| Formula | Symmetry | Case | Method | Result | expt. |
|---|---|---|---|---|---|
| tetragonal Sr₂IrTaO₆ | I4/m | Na_Sr center | the study of a defect (r2SCAN, against HSE06's band edges) | defect's formation energy in mid-gap, under the growth that favours it -0.57 eV | - |
| tetragonal Ba₄Mg₃AsO | I4/mcm | - | r2SCAN+rVV10 | bulk modulus 24 GPa | - |
| triclinic NH₄C₄H₄(CH₂O₂N) | P1̄ | - | HSE06 hybrid DFT | calculated band gap 4.68 eV | - |
| monoclinic Ge₅TeSe₄ | Cm | - | r2SCAN meta-GGA | net magnetic moment 0.00 μB per atom | - |
| cubic Y₃Ga₃Ti₂O₁₂ | Ia3̄d | - | HSE06 hybrid DFT | calculated band gap 2.15 eV | - |
| orthorhombic Li₂C₂ | Immm | - | r2SCAN+rVV10 | bulk modulus 45 GPa | bulk modulus 39 GPa (powder, synchrotron XRD in a diamond anvil cell) |
| Y2Ge3Te6 | C2/m | - | DD-r2SCANH with spin-orbit coupling | calculated band gap 1.37 eV | - |
| PtGeO4 | Cmmm | - | r2SCAN meta-GGA | formation energy -1.18 eV per atom | - |
| tetragonal Ra₂Sc₅In₃O₂ | I4/mmm | - | r2SCAN meta-GGA | volume 24.7 Å³ per atom | - |
| LaAl3C3 | P-6m2 | - | r2SCAN meta-GGA | net magnetic moment 0.00 μB per atom | - |
| cubic CsY₃F₁₀ | Fm3̄m | - | DD-r2SCANH with spin-orbit coupling | calculated band gap 12.08 eV | - |
| tetragonal Fe₃Hg | P4₂/mcm | - | r2SCAN meta-GGA | volume 14.3 Å³ per atom | - |
| triclinic Fe₁₂O₁₃ | P1 | - | r2SCAN+U+rVV10 | largest atomic moment 3.82 μB; magnetisation 0.00 T; lead of parallel spins over the best other order -78.7 meV per magnetic atom | - |
| rhombohedral LiAsTeO₆ | R3 | - | r2SCAN+rVV10 | calculated band gap 2.18 eV | - |
| β-ZnP₂O₆ | - | - | r2SCAN meta-GGA | shear modulus 17 GPa; Young's modulus 44 GPa | - |
| Mo3Ge2Si4 | Immm | - | r2SCAN meta-GGA | bulk modulus 204 GPa | - |
| monoclinic Ca₁₁Al₁₄O₃₂ | C2 | - | HSE06 hybrid DFT | calculated least direct gap 4.90 eV | - |
| rhombohedral SrNi₂V₂O₈ | R3̄ | - | r2SCAN+U | volume 11.9 Å³ per atom | SrNi2V2O8 (I41cd): volume 11.84 Å³/atom (diffraction) |
| orthorhombic K₃Na₂In₄I₉ | Immm | Hᵢ center | the study of a defect (r2SCAN+rVV10, against HSE06's band edges) | defect's formation energy in mid-gap, under the growth that favours it 1.67 eV | - |
| tetragonal BaAl₂C₂ | I4/mcm | - | r2SCAN meta-GGA | volume 19.3 Å³ per atom | - |
| hexagonal Mg₃Mo₄N₈ | P6₃/mmc | (101̄3) facet | r2SCAN meta-GGA | surface energy 2.20 J/m² | - |
| trigonal MgV₂O₆ | P3̄1m | - | r2SCAN meta-GGA | density 4.06 g/cm³; energy above competing phases 107 meV/atom; cohesive energy 5.69 eV/atom | - |
| tetragonal ZrSiO₄ | I4₁/amd | - | r2SCAN meta-GGA | shear modulus 106 GPa; Young's modulus 276 GPa | shear modulus 109 GPa (zircon, single crystal, 298 K, isotropic average, nonmetamict), Young's modulus 195 GPa (zircon, 298 K) |
| 2H-BaNiO₃ | - | - | r2SCAN+U | shear modulus 29.6 GPa; Young's modulus 80.8 GPa | - |